Calculated properties

crystal  symmetry  case  functional  remark  result  observed
2H-WTe2  P63/mmc  -  rev-vdW-DF2  -  volume 25 Å³ per atom  -
ε-dititanium nitride  -  -  GFN1-xTB (tight binding)  -  volume 12 Å³ per atom  volume 12.37 Å³/atom (diffraction)
MnPtCoNi5  Pmmm  -  DFT (PBE)  -  net magnetization 1.0 μ_B/atom  -
lead sulfide (PbS)  I4/mmm  -  r²SCAN0  -  calculated bandgap energy 1.8 eV  PbS (Fm-3m): band gap 0.42 eV (300 K)
W2Ti2STe7  Cm  -  rev-vdW-DF2  -  volume 25 Å³ per atom  -
rocksalt lead selenide  -  -  DFT (PBEsol)  -  B0 54 GPa  bulk modulus 54 GPa (clausthalite)
Ga3Al2Sb3Bi2  R3m  -  WC  doubtful: it includes the strain energy of another functional's geometry  E_form 0.0 eV/atom  -
Pb2ZrHfO6  P4mm  -  DFT (PBE)  -  directionally averaged hole effective mass (harmonic mean) 0.626 m_0  -
CaSrHf2O6  Amm2  -  DFT (PBE)  -  directionally averaged hole effective mass (harmonic mean) 1.567 m_0  -
Ca2TiMnO6  Fm-3m  on the lattice of Sr2TiMnO6  HSE06 hybrid DFT  -  largest on-site spin moment 2.853 μ_B  -
bismuth antimonide (BiSb)  Fm-3m  -  PET-OMat-S (machine-learned potential)  -  volume 33 Å³ per atom  -
ordered Ge1.5Si1.5N4  C2  keeping the Zr3Si3N8 lattice  r2SCAN meta-GGA  doubtful  directionally averaged hole effective mass (harmonic mean) 1.430 m_0  -
Al2B3N3P2  Cm  at 5 gigapascals  PET-OMat-S (machine-learned potential)  -  volume 10 Å³ per atom  -
alpha-cesium chloride  -  ε_biax = +1.5% in the (111) plane  GW (G0W0 from PBE)  -  calculated minimum direct band gap 7.818 eV  unstrained CsCl (Pm-3m): band gap 8.4 eV (approximate, exciton absorption not clearly separated, optical absorption)
ordered Ge0.25Si0.75O2  P2/m  ε_biax = +2% in the (010) plane  DFT (PBEsol)  -  me* 0.44 m_0  -
1T'-tantalum ditelluride  -  ε_biax = -0.5% in the (001) plane  r²SCAN+D3(BJ)  -  volume 26 Å³ per atom  unstrained TaTe2 (C2/m): volume 26.32 Å³/atom (diffraction)
ordered Hf0.5Zr0.5Se2  P21/m  -2% strain applied along the [100] axis  HSE06@PBE  -  calculated bandgap energy 1.5 eV  -
Sr2HfLaO6  Fm-3m  -  r2SCAN meta-GGA  -  E_form -3.1 eV/atom  -
RbCoRe2O8  P-3m1  -  PBE+U  -  net magnetization 0.0 μ_B/atom  -
ScGaAl2P4  P4/mmm  -  HSE06 hybrid DFT  -  calculated bandgap energy 0.0 eV  -
α-silicon nitride  -  -1.6% strain applied along the [11-20] axis  PET-OMat-S (machine-learned potential)  -  ΔE vs. the undeformed cell 2.818 meV per atom; uniaxial stress σ (positive in tension) -5.356 GPa  -
monoclinic InSe  C2/m  -  PET-OMat-S+D3(BJ) (machine-learned potential)  -  volume 25 Å³ per atom  -
Hg3SSeTe  P3m1  -  PW91  doubtful: it includes the strain energy of another functional's geometry  E_form -0.1 eV/atom  -
cubic cesium lead bromide  -  -2.4% strain applied along the [110] axis  rSCAN  -  me* 0.24 m_0  -